Simulation summary

Ge5Si2C [#35] by LDA (remark: doubtful) → density of electronic states g(E) within roughly 0.4 eV on either side of the Fermi level 0.105 states/eV per atom
TaCoCuAl [F-43m], Ir substituting for Co, 1 in 8 by PBEsol → substitution energy -0.6 eV
MgMoF6 [#12] by rVV10 → theoretical max. energy gap near E_F 3.231 eV, theoretical HOMO-LUMO gap 0.126 eV
ZrMo2VS8 [#25] by LDA → density of electronic states g(E) within roughly 0.4 eV on either side of the Fermi level 0.560 states/eV per atom
BaPtPd2Ga4 [R-3m], In substituting for Ga (13-fold site), 1 in 16 by r²SCAN+SOC → substitution energy 0.2 eV
MgY2 [Cmcm], (001) surface, 8.1 Å film by r2SCAN → density of electronic states g(E) within roughly 0.2 eV on either side of the Fermi level 1.497 states/eV per atom
Al5Ga3P2Sb6 [Pm] by HSE06 (remark: doubtful: it includes the strain energy of another functional's geometry) → formation energy per atom -0.3 eV per atom
Sc3RuCoAl2Ga2 [Pm] by MACE-MPA-0 (machine-learned potential) → modulus of rigidity (Hill average) 56.68 GPa, Young's modulus E in the Hill approximation 144.3 GPa, highest zone-center phonon frequency of the computed cell 308.6 1/cm, mixing enthalpy with respect to P-6 Sc3RuCoGa4 and P-6 Sc3RuCoAl4 -22.18 meV/atom, Poisson's ratio (Hill) 0.273, longitudinal wave speed c_L in a polycrystal 5.777 km/s
TaNb2O6 [#136], (100) surface, d_slab = 9.8 Å by HSE06 → CBM depth below vacuum 4.3 eV
Sr2Pd2Ga [#15], (100) surface, d_slab = 9.8 Å by rMS-RPBEl → vacuum work function 2.4 eV
MnCo2Ge [P4/mmm], neutral Co-on-Ge antisite, 32-atom cell by r2SCAN → average outward displacement of the defect's nearest neighbors -0.018 Å, maximum host-atom displacement Δr_max 0.042 Å
RuNi2Cu [P-6m2], (11-20) surface, 7.7 Å film by PBEsol → γ_surf 2.7 J/m²
ordered RhAsTe0.5Se0.5 [#4] by AM05 → atomic volume 19 Å³/atom
NaLi2LaP2 [#164], (11-20) surface, d_slab = 8.6 Å by r2SCAN → γ_surf 0.9 J/m²
Ta3W [#166], neutral H_i defect, W-rich limit, 32-atom supercell by MACE-MPA-0 (machine-learned potential) → energy of formation -0.3 eV
ordered GaP0.25As0.75 [#6], Te_As defect (site 5 of 6), site fraction 1/12 by r2SCAN → lattice parameter a 6.900 Å, b-axis length 4.025 Å, c lattice constant 13.24 Å, average of the 4 shortest interatomic distances from the doping site 2.673 Å, lattice volume change on a per-atom basis 2.443 %
In6NP4As [#156], neutral Va_P defect (site 1 of 4), 36-atom simulation cell, with respect to the elemental phases by HSE06 (remark: doubtful: it includes the strain energy of another functional's geometry) → energy of formation 2.8 eV
La3PtCu [C2/m], (010) surface, 8.1 Å film by r2SCAN → γ_surf 1.0 J/m²
HgZnS2 [Cm], (010) surface, 7.9 Å film by GAM → theoretical minimum vertical band gap 1.696 eV
MgCd2STe2 [Cm], V substituting for Cd (site 3 of 4), 1 in 12 by r2SCAN → theoretical max. energy gap near E_F 0.382 eV, theoretical HOMO-LUMO gap 0.382 eV
TaIr4Al5 [#123] by PET-OMat-S (machine-learned potential) → atomic volume 14 Å³/atom
AgInSn [F-43m], (110) surface, 9.3 Å film by PBEsol → density of electronic states g(E) within roughly 0.2 eV on either side of the Fermi level 0.352 states/eV per atom
cubic perovskite SrSiO3, Ge_Si defect, site fraction 1/8 by HSE06 (remark: doubtful: it includes the strain energy of another functional's geometry) → substitution energy 2.8 eV
Bi2WO6 [C2/m] by r2SCAN (remark: doubtful: it includes the strain energy of another functional's geometry) → formation energy per atom -1.8 eV per atom [expt.: Bi2WO6 (Pca21): formation enthalpy -1441 kJ/mol, or -1.659 eV/atom (oxide-melt solution calorimetry)]
Ga6AlP3As4 [#44], neutral As_P defect (site 3 of 3), periodic cell with 28 atoms by r²SCANh → theoretical max. energy gap near E_F 2.081 eV, theoretical HOMO-LUMO gap 2.081 eV
In2GaAs2Sb [#25], Si_Ga defect (next to 4 As), site fraction 1/4 by r2SCAN (remark: doubtful) → substitution energy 1.4 eV
Ge5Si [#189], (10-11) surface, H-passivated thin film, t = 8.8 Å by HSEsol → theoretical minimum vertical band gap 2.099 eV
RbSbTe2 [#166] by PBEsol → theoretical max. energy gap near E_F 0.682 eV, theoretical HOMO-LUMO gap 0.682 eV
MgScNi [#63], (001) surface, d_slab = 9.4 Å by r2SCAN → mean nearest-neighbour (NN) spacing 2.564 Å, separation of the film's two opposite outermost atomic planes 7.581 Å, minimum distance between any two atoms 2.450 Å
WPt12Cu3 [#123] by EAM (force field) → compression modulus 250 GPa
CsRb3Sc4S8 [R3m] by MACE-MPA-0 (machine-learned potential) → elastic constant C44 20.39 GPa, highest zone-center phonon frequency of the computed cell 324.3 1/cm, mixing enthalpy with respect to R3m CsScS2 and R3m RbScS2 3.654 meV/atom, Poisson's ratio (Hill) 0.263, longitudinal wave speed c_L in a polycrystal 4.819 km/s, transverse acoustic velocity v_T in polycrystalline form 2.732 km/s
ScHf2B6 [#162], neutral Sc_Hf defect, 27-atom simulation cell, with respect to the elemental phases by PET-OMat-S (machine-learned potential) → energy of formation 0.5 eV